{"compound": "CsLi2P", "space_group": "No. 166", "method": "PET-MAD-S 1.6 (machine-learned potential)", "remark": "without LO-TO splitting", "top optical phonon [cm-1]": 462}
{"compound": "PdO2", "space_group": "No. 186", "method": "PET-OMat-S+D3(BJ) (machine-learned potential)", "remark": "without LO-TO splitting", "top optical phonon [cm-1]": 587}
{"compound": "delafossite LaCuO2", "space_group": "No. 166", "method": "PBEsol+D3(BJ)", "remark": "without LO-TO splitting", "top optical phonon [cm-1]": 651, "expt.": "highest zone-centre phonon = 652 cm⁻¹ (3-layer polytype, powder, Raman)"}
{"compound": "PbSi6C", "space_group": "No. 111", "method": "MACE-MPA-0 (machine-learned potential)", "remark": "doubtful: it relaxed to a cell whose proportions differ from the given one's by over 8%; without LO-TO splitting", "top optical phonon [cm-1]": 501}
{"compound": "Te3SeO8", "space_group": "No. 5", "system": "at 4 GPa", "method": "HSE", "remark": "without LO-TO splitting", "top optical phonon [cm-1]": 851}
{"compound": "Ni4N", "space_group": "No. 221", "method": "r²SCAN", "remark": "without LO-TO splitting", "top optical phonon [cm-1]": 553}
{"compound": "SnSiC", "space_group": "No. 164", "system": "under uniaxial strain of -1.5% in the [1-100] direction", "method": "HSE", "remark": "without LO-TO splitting", "top optical phonon [cm-1]": 890}
{"compound": "Ca4Au4Sb3As", "space_group": "No. 44", "method": "PET-OMat-S (machine-learned potential)", "remark": "without LO-TO splitting", "top optical phonon [cm-1]": 193}
{"compound": "Ni3In2Ge", "space_group": "P6/mmm", "system": "-0.8% biaxial strain in the (11-20) plane", "method": "HSE", "remark": "without LO-TO splitting", "top optical phonon [cm-1]": 310}
{"compound": "LaAg", "space_group": "No. 221", "system": "lattice fixed to that of LaIn", "method": "optB88-vdW", "remark": "without LO-TO splitting", "top optical phonon [cm-1]": 77}
{"compound": "InGeTe2", "space_group": "No. 166", "system": "(0001)-plane biaxial strain: +1.5%", "method": "BEEF-vdW", "remark": "without LO-TO splitting", "top optical phonon [cm-1]": 122}
{"compound": "BaSrSn4As4", "space_group": "No. 10", "system": "lattice fixed to that of BaSrGe4As4", "method": "rVV10", "remark": "without LO-TO splitting", "top optical phonon [cm-1]": 206}
{"compound": "SrLaKSSe2", "space_group": "No. 63", "method": "PET-OMAD-S (machine-learned potential)", "remark": "without LO-TO splitting", "top optical phonon [cm-1]": 215}
{"compound": "wurtzite AlN", "space_group": "P63mc", "method": "r²SCAN", "remark": "without LO-TO splitting", "top optical phonon [cm-1]": 740, "expt.": "AlN (F-43m): highest zone-centre phonon = 646 cm⁻¹ (film, infrared spectroscopic ellipsometry)"}
{"compound": "HfPtGe2", "space_group": "No. 129", "system": "lattice fixed to that of HfCoGe2", "method": "GGA-PBEsol", "remark": "without LO-TO splitting", "top optical phonon [cm-1]": 251}
{"compound": "TaIrGe", "space_group": "F-43m", "method": "PET-MAD-S 1.6 (machine-learned potential)", "remark": "without LO-TO splitting", "top optical phonon [cm-1]": 212}